First-principles data

DFT-PBEsol predicts that the (100) facet of tetragonal tungsten trioxide (P4/ncc) (d_slab = 7.9 Å) has a surface energy of 0.97 J/m2.
PBE+D3(BJ) gives a nanosheet of InSbTe3 (R3m) (2 layers thick) a cleavage energy of 0.49 J/m2.
PBE0@PBE predicts that a nanosheet of CdSbSe3 (C2/m) (1 ML) has an ionization energy of 6.60 eV.
optB86b-vdW gives Sn4Si4C5Ge3 (Pm) a theoretical band gap of 0.00 eV.
DFT-r2SCAN predicts that the (110) facet of cubic indium nitride (d_slab = 7.1 Å) has an ionization energy of 5.39 eV.
PET-OMAD-S (machine-learned potential) gives TiHfC (R3m) a volume of 14.5 Å³/atom.
DFT-PBE predicts that the (100) facet of SnSiO4 (P-421m) (d_slab = 4.5 Å) has a surface energy of 0.25 J/m2.
DFT-HSE06 gives double perovskite cesium silver indium bromide (Fm-3m) a theoretical gap between filled and empty levels of 1.171 eV.
optB88-vdW gives a vanadium-for-molybdenum substitution in MoWSe3Te (P3m1) (substitution level 1/4) (remark: doubtful: it includes the strain energy of another functional's geometry) a substitution energy of -0.01 eV.
PBE+D3(BJ) gives a nanosheet of Hg2SiO4 (Fddd) (1 ML) a mean distance to the nearest neighbour of 1.736 Å, a height between the outermost atoms of 2.081 Å, a lattice constant a of 6.567 Å and a lattice constant b of 10.80 Å.
PBE0@PBE predicts that the (11-20) facet of magnesium phosphide (P-3m1) (d_slab = 6.2 Å) has an ionization energy of 5.38 eV.
DFT-r2SCAN predicts that an arsenic-for-sulfur substitution (As_S) (site 1 of 3) in Be3CdS3Se (P3m1) (substitution level 1/12) has a lattice constant a of 3.627 Å, a lattice constant c of 12.40 Å, a mean distance from the doped site to its nearest neighbour of 2.198 Å and a change in volume per atom of 0.379 %.
Measurements on AlGa3N4 (alloy, P63mc) find a band gap of 3.95 eV (film, 106 nm, 300 K, spectroscopic ellipsometry). GW (G0W0 from PBEsol) predicts that AlGa3N4 (Pm) has a theoretical band gap of 3.40 eV.
rev-vdW-DF2 predicts that a sheet of 1T-TiSSe (P3m1) (1 layer) has a mean distance to the nearest neighbour of 2.459 Å, a height between the outermost atoms of 2.972 Å and a lattice constant a of 3.450 Å.
LAK predicts that H substituting for O in alpha-quartz SiO2 (P3221) (1 in 18) has a net spin moment of the cell of 1 μB and a largest spin moment on one atom of 0.287 μB.
In experiments on AlCu (η2, C2/m), the formation enthalpy is -39.9 kJ/mol. PBE+rVV10L predicts that AlCu (R-3m) (remark: doubtful: it includes the strain energy of another functional's geometry) has an energy of formation of -0.11 eV/atom.